Computed values

1. Ta3W2HfN6 (space group Pmm2): rev-vdW-DF2 N(E) within ~0.4 eV of EF 0.392 states/eV per atom
2. PbTiCSn (space group Pmm2): r2SCAN+rVV10 (remark: doubtful: the average over energy may be far from the value at the Fermi level itself, and can even change the other way) N(E) within ~0.2 eV of EF 0.561 states/eV per atom
3. ordered Ta0.75Nb0.25N (space group C2/m): PET-OMat-S (machine-learned potential) transverse elastic wave velocity in the polycrystal 3.660 km s⁻¹, Debye temperature from elastic constants 549.4 K
4. rocksalt lithium chloride: r2SCAN calculated energy band gap 7.26 eV [experimental value: optical gap = 8.6 eV (lowest absorption peak)]
5. ordered Ge0.2Si0.8C (space group Cm), biaxially strained by +4.5% in the (100) plane, cell otherwise fixed: PBEsol N(E) within ~0.2 eV of EF 0.124 states/eV per atom, strain energy per atom 46.56 meV/atom, average in-plane stress (tensile positive) 13.80 GPa
6. Mo6PbS8 (space group R-3), +1.5% biaxial strain in the (0001) plane: PBEsol out-of-plane strain ε⊥ for the (0001) orientation -0.689 %
7. InSc2YN4 (space group R-3m): optB88-vdW calculated smallest direct gap 1.592 eV
8. Fe9LaP5 (space group P63/mmc): PBE formation enthalpy -0.62 eV per atom
9. SrZrO3 (space group Pnma): SevenNet-l3i5 (machine-learned potential) volume per atom 14.3 Å³ per atom [experimental value: volume = 13.79 Å³/atom (diffraction)]
10. ordered Ga0.5In0.5P (space group P3m1): PET-OMAD-S (machine-learned potential) (remark: without LO-TO splitting) highest phonon wavenumber at q = 0 (without LO–TO splitting) 356 cm^-1 [experimental value: Ga0.5In0.5P (alloy, F-43m): highest zone-centre phonon = 372 cm⁻¹ (infrared transmission)]
11. cubic vanadium nitride: PBEsol (remark: doubtful: the cell's symmetry or starting geometry may have kept it from a lower structure) N(E) within ~0.2 eV of EF 0.815 states/eV per atom, mean Fermi velocity ⟨vF⟩ 4.594 10⁵ m/s, shear modulus (VRH average) 178.3 GPa, modulus of elasticity (Hill average) 456.4 GPa, elastic stiffness constant C11 693.8 GPa, elastic stiffness constant C12 170.5 GPa [experimental value: shear modulus = 159 GPa (isotropic average), Young's modulus = 357 GPa (NaCl type); VN (Fm-3m): C11 = 533 GPa (film, line-focus acoustic microscopy), C12 = 135 GPa (film, line-focus acoustic microscopy)]
12. CdGeCl6, nanosheet, keeping the CdSiCl6 lattice: HSE06+D3(BJ) calculated energy band gap 3.92 eV
13. chalcopyrite CdSnAs2 (space group I-42d): LDA (VWN) calculated energy band gap 0.00 eV [experimental value: band gap = 0.26 eV]
14. ordered W0.5Mo0.5S2, nanosheet, in-plane uniaxial ε = +2%, ⊥ shortest lattice translation: r2SCAN lateral strain ε_lat (in-plane) -0.463 %
15. MnPdCoCu5 (space group Pmm2): PBE net spin moment 0.64 μB/atom
16. Fe3SnGe2 (space group P-6m2), ferromagnetic configuration: PBE (remark: doubtful: it includes the strain energy of another functional's geometry) formation enthalpy -0.05 eV per atom
17. alpha-tantalum hemicarbide (space group P-3m1), biaxial ε∥ = -2.4%, (0001) plane: LDA volume per atom 12.9 Å³ per atom [experimental value: unstrained Ta2C (P-3m1): volume = 13.77 Å³/atom (293 K, diffraction)]
18. ZrHfSi2 (space group Pmmm): revPBE (remark: doubtful) mean Fermi velocity ⟨vF⟩ 3.704 10⁵ m/s
19. palladium: r2SCAN+SOC N(E) within ~0.2 eV of EF 2.018 states/eV per atom, mean Fermi velocity ⟨vF⟩ 2.877 10⁵ m/s
20. AlB7P8 (space group Pmm2), at 4 GPa: r2SCAN+D3(BJ) longest B–X distance (X = first-shell neighbor) 1.904 Å, relative change in volume ΔV/V0 -10.67 %
21. InAlN2 (space group P3m1), -3% uniaxial strain along [0001]: r2SCAN orientationally averaged effective hole mass (harmonic average) 0.590 m₀
22. CdMn3Se4 (space group P3m1), +2.4% biaxial strain in the (0001) plane: PBE0 largest local magnetic moment (spin contribution) 4.548 Bohr magnetons
23. gadolinium orthogallate (space group R3c): HSE06 largest local magnetic moment (spin contribution) 6.874 Bohr magnetons
24. KO4Cl (space group I41/a): PW91 (remark: doubtful) orientationally averaged effective hole mass (harmonic average) 4.164 m₀
25. In2BSb3 (space group P-3m1): r2SCAN volume per atom 24.3 Å³ per atom
26. ZnSn2CaO4 (space group I4mm), biaxially strained by +2% in the (001) plane, cell otherwise fixed: PBE+D3(BJ) average in-plane stress (tensile positive) 2.640 GPa
27. TaTiC (space group P3m1): PET-OMat-S (machine-learned potential) volume per atom 13.5 Å³ per atom
28. ordered GeS0.5Se0.5, nanosheet, isotropic in-plane strain of +1%: PBE CBM depth below vacuum 3.34 eV
29. YInN2 (space group P4/nmm), +1.5% biaxial strain in the (001) plane: HSE06@PBE calculated energy band gap 1.71 eV
30. ordered Ta0.5Nb0.5 (space group P4/nmm), ordered, space group P4/nmm, 25% unlike pairs: RPBE N(E) within ~0.4 eV of EF 1.365 states/eV per atom
31. In2Ga5As7 (space group Cm), Cm order with 48% unlike pairs: PET-MAD-S 1.6 (machine-learned potential) formation enthalpy -0.41 eV per atom
32. Ba2SbI (space group P4/mmm): PET-OMAD-S (machine-learned potential) volume per atom 42.5 Å³ per atom